First-principles data

CdTe (Cm); WC; atomic volume: 34.4 Å^3/atom [experiment: CdTe (F-43m): volume = 34.01 Å³/atom (diffraction)]
BaLa (P-6m2); GAM; atomic volume: 51.1 Å^3/atom
ScHfTi2C4 (P2/m); SevenNet-l3i5 (machine-learned potential); B0: 218 GPa
CdPbGeO4 (Pmc21), biaxial ε∥ = +0.8%, (100) plane; r²SCAN; wavenumber of the lowest-lying optical phonon at the Brillouin zone centre (negative if imaginary): 62.83 1/cm
Rb4KH5 (R-3m); r2SCAN+D4; wavenumber of the lowest-lying optical phonon at the Brillouin zone centre (negative if imaginary): 35.02 1/cm; mean clamped-ion dielectric constant: 2.650; directionally averaged long-wavelength refractive index: 1.628; birefringence Δn (ne − no): 0.001
ScIr2Ga (Fm-3m), biaxial ε∥ = -1%, (110) plane; PBEsol; wavenumber of the lowest-lying optical phonon at the Brillouin zone centre (negative if imaginary): 155.9 1/cm
Cd4ZnS4Se (R3m), +1.2% biaxial strain in the (0001) plane; Stillinger-Weber (force field); atomic volume: 24.8 Å^3/atom
MgZn2SSe2 (Immm); PBEsol; E_form: -0.72 eV per atom
tetragonal SrNbO3; OFR2; E_form: -2.97 eV per atom
Rh7Al (Fm-3m); r²SCAN; density of states within about 0.2 eV of the Fermi energy: 0.939 states/eV per atom
LaAlPAs (P-4m2); PET-OMAD-S (machine-learned potential) (remark: without LO-TO splitting); highest optical phonon frequency at Γ: 375 1/cm
Y3ScC2Te2 (P3m1); PET-OMat-S (machine-learned potential); E_form: -0.91 eV per atom